Calculated properties

DFT-r2SCAN run on Ca2Sn2AsP (space group P4mm) finished: V/N = 26 Å3/atom
DFT-r2SCAN run on CuAu-ordered CuInS2 (space group P-4m2) finished: V/N = 21 Å3/atom [experiment: CuInS2 (I-42d): volume = 21.20 Å³/atom (diffraction)]
DFT-PBEsol run on Y₄PdAuPb₂ (space group #2), (2,2) superlattice finished: V/N = 25 Å3/atom
PET-OMat-S (machine-learned potential) run on HfTiNb4 (space group C2/m), 2 + 2 superlattice (remark: doubtful: this method may have relaxed the cell to another structure than the given one) finished: V/N = 19 Å3/atom
r2SCAN+D3(BJ) run on Ir₂TeSeF₂ (space group #156), (1,1) superlattice finished: V/N = 18 Å3/atom
DFT-PBEsol run on NbCo₂ (space group #227) finished: V/N = 12 Å3/atom [experiment: volume = 12.95 Å³/atom (diffraction)]
HISS run on Mo₂RuPtSi₂ (space group #14), (2,2) superlattice (remark: doubtful: the cell isn't fully relaxed) finished: V/N = 14 Å3/atom
DFT-HSE06 run on LaRuGe (space group #129) finished: V/N = 22 Å3/atom
SCAN+rVV10 run on YCu₃P₂ (space group #164) finished: V/N = 15 Å3/atom
DFT (LDA) run on ζ-Nb₄C₃ finished: V/N = 12 Å3/atom
DFT-r2SCAN run on Y₂Si₃Ge₃ (space group #12), (2,2) superlattice finished: V/N = 20 Å3/atom
DFT-r2SCAN run on TaVPd (space group #99), (1,1) superlattice finished: V/N = 15 Å3/atom